compound; space group; system; functional; remark; result; experiment
monoclinic SnGe7; Cm, #8; (001) in-plane biaxial strain of -2%; GFN1-xTB (tight binding); -; volume 24.7 Å³ per atom; -
MgCdW2O8; P2; +3.6% uniaxial strain along [001]; r²SCAN; -; volume 12.0 Å³ per atom; -
CuAl2-type CrSb2; I4/mcm; spins alternating (110) planes; WC; doubtful: it includes the strain energy of another functional's geometry; energy referenced to the state obtained from a ferromagnetic (FM) initial guess 12.66 meV per Cr atom; -
hexagonal Ga3PAs2; P63mc, #186; (10-10) in-plane biaxial strain of -0.8%; LAK; -; effective mass of electrons 0.19 mₑ; -
β-NiAl; -; -; EAM (force field); -; volume 13.3 Å³ per atom; volume 11.96 Å³/atom (diffraction)
VWO5; I4mm; -; SCAN; -; volume 16.5 Å³ per atom; -
NiI2; C2/m; -; rVV10; -; net spin moment 0.00 Bohr magnetons per atom; -
CdZnS2; P-4m2; -; LDA; -; low-frequency dielectric constant 9.3; -
Pd; Fm-3m; -; PBEsol; -; "unit cell dimension a 3.878 Å; theoretical density 12.12 g/cm3; mean nearest-neighbour distance 2.742 Å"; a = 3.88 Å, density 12.02 g/cm³ (cubic, 293 K)
rutile SnO2; -; input structure in space group 58, Pnnm; PBE; -; "theoretical density 6.634 g/cm3; mean nearest-neighbour distance 2.089 Å; unit cell dimension a 4.827 Å; lattice constant c 3.238 Å; minimum Sn–neighbor distance d_min 2.089 Å"; density 6.99 g/cm³ (cassiterite, pure material), a = 4.738, c = 3.187 Å (cassiterite)
Cr2Te3; R-3; +2.4% uniaxial strain along [0001]; SevenNet-l3i5 (machine-learned potential); -; "E_strain 1.762 meV/atom; applied uniaxial stress (σ > 0 for tension) 0.907 GPa"; -
ScFeGe; P-62m; spins ferromagnetic; PBE; -; volume 16.0 Å³ per atom; -
FeGa2Se4; I-42m; -; PET-OMat-S (machine-learned potential); without LO-TO splitting; highest Γ-point phonon frequency 247 cm⁻¹; -
tetragonal RhCoAl2; P4/mmm, #123; -0.75% axial strain in the [100] direction; PBE; without LO-TO splitting; highest Γ-point phonon frequency 372 cm⁻¹; -
tetragonal LaAgV2O6; P4/mmm, #123; at p = 8 GPa; LAK; doubtful; spin polarization P close to the Fermi level 99.84 %; -
rhombohedral Co5Pd; R32, #155; -; LDA; -; "mean density of states in a window of roughly ±0.2 eV centred on E_F 0.890 states/eV per atom; spin polarization P close to the Fermi level -64.57 %; maximum site-projected spin moment 1.690 μ_B"; -
SnOS; P213; -; PBE; -; volume 16.3 Å³ per atom; -
tetragonal WAs2; I4/mmm, #139; -; PBE+D3(BJ); doubtful: it relaxed to a cell whose proportions differ from the given one's by over 8%; enthalpy of formation 0.19 eV per atom; -
cubic YPb3; Pm-3m, #221; -; optB88-vdW; -; bulk elastic modulus 46 GPa; -
cubic Zn2PtGa; F-43m, #216; -; LDA; -; "mean density of states in a window of roughly ±0.2 eV centred on E_F 0.251 states/eV per atom; ⟨v_F⟩ 10.33 10⁵ m/s"; -
tetragonal ScInN2; P4/mmm, #123; -; PET-OMat-S (machine-learned potential); -; "VRH shear modulus G 111.2 GPa; Young's modulus E in the Hill approximation 275.9 GPa; stiffness matrix element C11 356.9 GPa; stiffness matrix element C12 66.43 GPa; stiffness matrix element C13 119.5 GPa; stiffness matrix element C33 271.6 GPa"; -
cubic NaLaTi2O6; Fm-3m, #225; -; PBE; -; "Poisson's ratio (Voigt–Reuss–Hill average) 0.264; polycrystalline P-wave velocity 7.970 km/s; shear sound speed (polycrystalline) 4.512 km/s; Θ_D (elastic) 655.0 K"; -
vacancy-ordered double perovskite Rb2TiCl6; Fm-3m, #225; -; PBEsol; without LO-TO splitting; highest Γ-point phonon frequency 329 cm⁻¹; -
cubic Fe7W; Im-3m, #229; +2.25% [110]/[001] shear strain; PBEsol; -; "mean density of states in a window of roughly ±0.2 eV centred on E_F 0.600 states/eV per atom; spin polarization P close to the Fermi level 6.28 %; maximum site-projected spin moment 2.409 μ_B; E_strain 2.700 meV/atom; shear component of the stress tensor 3.322 GPa"; -
orthorhombic KLaTi2O6; Amm2, #38; -; MACE-MPA-0 (machine-learned potential); -; volume 12.3 Å³ per atom; -
orthorhombic Ta3TiC4; Pmmm, #47; -1.5% axial strain in the [010] direction; PBE; doubtful: the k-mesh, or the interpolation on it, may be too coarse; mean density of states in a window of roughly ±0.2 eV centred on E_F 0.331 states/eV per atom; -
tetragonal Zn5S4Se; I-4m2, #119; -; PBEsol; -; volume 19.8 Å³ per atom; -
MnFeSSe; -; freestanding sheet, uniaxial strain ε_yy = -2.4%, y in-plane and ⊥ shortest lattice vector; LDA; doubtful; calculated band gap E_g 0.00 eV; -
orthorhombic In2GaSb3; C222, #21; -; PBE+D3; -; enthalpy of formation -0.13 eV per atom; -
hexagonal InBN2; P-6m2, #187; at the lattice parameters of GaBN2; LDA; -; "mean density of states in a window of roughly ±0.2 eV centred on E_F 0.183 states/eV per atom; ⟨v_F⟩ 4.289 10⁵ m/s"; -
monoclinic SnSi5Ge6; Pm, #6; +1.8% [010]/[100] shear strain; PBE; -; "E_strain 1.217 meV/atom; shear component of the stress tensor 0.937 GPa"; -
tetragonal TiNiCuLi; P4mm, #99; -; MACE-MPA-0 (machine-learned potential); doubtful: it relaxed to a cell whose proportions differ from the given one's by over 8%; enthalpy of formation -0.12 eV per atom; -